Formula & Space group & Case & Method & Remark & Result & experiment \\
\hline
Cs$_{2}$BaPb$_{2}$Te$_{4}$ & #12 & +1.2% shear, axes [001] and [010] & DFT (LDA) & - & conduction-band effective mass 0.26 mₑ & - \\
PbCd$_{4}$Te$_{5}$ & #44 & - & DFT (LDA) & doubtful: it includes the strain energy of another functional's geometry & formation enthalpy -0.26 eV/atom & - \\
UCu2Si2 & P4/nmm & +1% biaxial strain in the (100) plane & DFT-r2SCAN & - & D(E) averaged from about 0.2 eV below to about 0.2 eV above E$_{F}$ 0.679 states/eV per atom; spin polarisation near the Fermi level 53.96 %; largest local magnetic moment (spin contribution) 2.324 Bohr magnetons & unstrained UCu2Si2 (I4/mmm): ordered moment 2 μB (for U, neutron powder diffraction) \\
MnFe$_{3}$N$_{4}$ & #215 & - & PET-OMat-S (machine-learned potential) & - & longitudinal wave speed c$_{L}$ in a polycrystal 7.200 km/s; v$_{t}$ (polycrystal) 2.873 km/s; θ$_{D}$^el 458.1 K & - \\
Cu$_{2}$AlGaSe$_{4}$ & #82 & - & DFT (LDA) & - & reciprocal of the direction-averaged inverse hole effective mass 0.240 mₑ & - \\
YHfIr$_{2}$ & #123 & - & MACE-MPA-0 (machine-learned potential) & - & formation enthalpy -0.88 eV/atom & - \\
Cd2Sn2SiO8 & C2/m & at 7.5 GPa & DFT-r2SCAN & - & conduction-band effective mass 0.25 mₑ & - \\
La3SnO2 & I4/mmm & - & SOGGA11 & - & D(E) averaged from about 0.2 eV below to about 0.2 eV above E$_{F}$ 0.318 states/eV per atom & - \\
TaWNiAl$_{5}$ & #25 & - & DFT (LDA) & doubtful: it includes the strain energy of another functional's geometry & formation enthalpy -0.24 eV/atom & - \\
Hf$_{2}$Nb$_{2}$Ge$_{3}$ & #12 & - & DFT-r2SCAN & - & mean atomic volume 18.1 Å³ per atom & - \\
InGa2Al3N6 & P3m1 & -2.25% biaxial strain in the (0001) plane & SevenNet-0 (machine-learned potential) & - & mean atomic volume 11.5 Å³ per atom & - \\
CO2 & R-3c & at 0.5 GPa & r²SCAN+rVV10 & - & conduction-band effective mass 0.70 mₑ & - \\
CuAlSe2 & R3m & - & DFT-PBEsol & - & formation enthalpy -0.52 eV/atom & - \\
Hg$_{2}$PoTe & #123 & uniaxial ε_[110] = +3%, ε$_{⊥}$ = 0 & DFT-HSE06 & - & calculated energy gap 0.00 eV & - \\
C4H4I2 & P-1 & - & MS-PBEl & - & conduction-band effective mass 1.83 mₑ & - \\
Mg$_{3}$STe$_{2}$ & #44 & - & PET-OMat-S (machine-learned potential) & - & mean atomic volume 30.2 Å³ per atom & - \\